Simulation summary

TaSiC2 in P63mc | DFT-PBEsol | formation energy per atom: 0.12 eV atom⁻¹
CdIn2 in C2/m, (001) surface, 15.2 Å film | DFT-PBEsol (remark: doubtful) | near-Fermi-level density of states (DOS, window half-width ≈ 0.2 eV): 0.390 states/eV per atom
barium strontium hafnium oxide (BaSrHf2O6) in Cmmm | SevenNet-0+D3(BJ) (machine-learned potential) | mean atomic volume: 14.2 A^3/atom
indium gallium phosphide (In2GaP3) in P3m1 | DFT-PBEsol | mean atomic volume: 23.6 A^3/atom
aluminum indium gallium antimonide (Al2InGa3Sb6) in P31m | DFT-HSE06 | computed energy gap: 0.65 eV
nickel oxide (NiO) in P42/mmc, (101) slab, t_film = 9.7 Å | DFT-PBEsol | work function: 5.11 eV; vs experiment: NiO (Fm-3m): work function = 4.87 eV (Richardson constant A = 9.1e-2 A/cm2/K2, thermionic emission)
cubic SrTiO3 in Pm-3m | rev-vdW-DF2 | computed width of the largest electronic gap close to E_F: 1.839 eV | computed electronic gap between occupied and empty levels: 1.839 eV; vs experiment: band gap = 3.22 eV (ellipsometry)
ZrTiN2 in P-6m2, (11-20) surface, 9.1 Å film | DFT-PBEsol | near-Fermi-level density of states (DOS, window half-width ≈ 0.2 eV): 0.537 states/eV per atom
Pb4S3Se in R-3m, (11-20) surface, 8.6 Å film | SevenNet-l3i5 (machine-learned potential) | E_surf: 0.22 J/m2
(11-20)-oriented InGa2As2Bi surface in P3m1, t_film = 4.3 Å | DFT-PBE | ionization potential (IP): 4.97 eV
InAl5P3As3 in Cm, arsenic-site silicon (SiAs) (site 2 of 2), 11.1% Si doping | DFT (LDA) (remark: doubtful) | total spin moment m_s of the cell: 0.138 μB | maximum site-projected spin moment: 0.041 μB
Mg2CdZn2Te5 in Imm2 | DFT-r2SCAN | lattice constant a: 4.468 Å | unit-cell edge length b: 4.473 Å | lattice parameter c: 31.92 Å | crystallographic density D_x: 4.840 g/cm3 | mean nearest-neighbour (NN) spacing: 2.732 Å | smallest interatomic separation: 2.671 Å
(100)-oriented Mg3SSeTe surface in Imm2, t_film = 10.7 Å | DFT-r2SCAN (remark: doubtful: it includes the strain energy of another functional's geometry) | E_surf: 0.48 J/m2
Zr2Ag intermetallic in I4/mmm, (001) slab, t_film = 11.9 Å | DFT-PBEsol | near-Fermi-level density of states (DOS, window half-width ≈ 0.2 eV): 1.359 states/eV per atom
tantalum oxide (Ta2O5) in Cmmm, (010) slab, t_film = 6.5 Å | DFT-PBE (remark: doubtful: it includes the strain energy of another functional's geometry) | E_surf: 0.54 J/m2
Ga4AsSb3 in P3m1, neutral gallium vacancy (VGa) (site 3 of 4), 32-atom host supercell, chemical potentials taken from the elemental phases | PET-OMat-S (machine-learned potential) | E_f: 1.83 eV
indium gallium phosphide (InGaP2) in P3m1 | HSE06@PBE | computed energy gap: 1.41 eV; vs experiment: InGaP2 (alloy, F-43m): band gap = 1.9 eV (295 K)
TaWMo intermetallic in Amm2, (010) slab, t_film = 9.0 Å | WC (remark: doubtful: the k-mesh, or the interpolation on it, may be too coarse) | near-Fermi-level density of states (DOS, window half-width ≈ 0.2 eV): 0.695 states/eV per atom
RbAlGeO4 in P63 | PBE+D3 (remark: doubtful: it includes the strain energy of another functional's geometry) | formation energy per atom: -2.32 eV atom⁻¹
breithauptite (NiSb) in P63/mmc | DFT-PBE | near-Fermi-level density of states (DOS, window half-width ≈ 0.4 eV): 0.597 states/eV per atom
In4Al4As3PBi4 in Imm2 | DFT-PBEsol | mean atomic volume: 29.4 A^3/atom
GaAlP2 in P-4m2, (100) surface, 5.8 Å film | DFT-PBE | mean nearest-neighbour (NN) spacing: 2.357 Å | vertical distance between the film's topmost and bottommost nuclei: 4.315 Å | smallest interatomic separation: 2.334 Å
Sn3Se2S4 in P-1 | PBE+D3(BJ) | mean atomic volume: 23.5 A^3/atom
bismuth selenide (Bi2Se3) in Pnma, (100) slab, t_film = 5.8 Å | DFT-PBEsol | mean nearest-neighbour (NN) spacing: 2.746 Å | vertical distance between the film's topmost and bottommost nuclei: 5.433 Å | smallest interatomic separation: 2.673 Å
(10-10)-oriented wurtzite GaN surface, t_film = 5.5 Å | vdW-DF2 (remark: doubtful: it includes the strain energy of another functional's geometry) | E_surf: 1.56 J/m2
magnesium cadmium mercury telluride (Mg2Cd3HgTe6) in C2 | PET-MAD-S 1.6+D3(BJ) (machine-learned potential) | bulk modulus K: 39 GPa
tin silicide (SnSi3) in P-4m2, neutral silicon vacancy (VSi) (next to 2 Si and 2 Sn), supercell of 32 atoms | DFT-PBEsol | average outward relaxation of the first-neighbor shell around the defect: -0.230 Å | displacement d_max of the most displaced host atom: 0.480 Å
(110)-oriented zinc blende CuCl surface in F-43m, t_film = 7.5 Å | DFT-HSE06 | E_vac − E_CBM: 3.39 eV
indium gallium nitride (InGa5N6) in Cm | DFT-r2SCAN | mean atomic volume: 12.0 A^3/atom
scandium aluminum indium nitride (Sc6AlInN8) in P2/m, neutral scandium vacancy (VSc) (site 1 of 4), supercell of 32 atoms | DFT-PBE (remark: doubtful: the moment doesn't fit the electron count, so bands are partly filled on this k-mesh) | total spin moment m_s of the cell: 0.888 μB | maximum site-projected spin moment: 0.070 μB
beta-Li3PO4 in Pmn21, neutral oxygen vacancy (VO) (site 1 of 3), 32-atom host supercell, chemical potentials taken from the elemental phases | DFT (LDA) (remark: doubtful: it includes the strain energy of another functional's geometry) | E_f: 5.62 eV
titanium tungsten oxide (TiWO5) in Pmn21, (100) slab, t_film = 3.8 Å | HSEsol | ionization potential (IP): 8.10 eV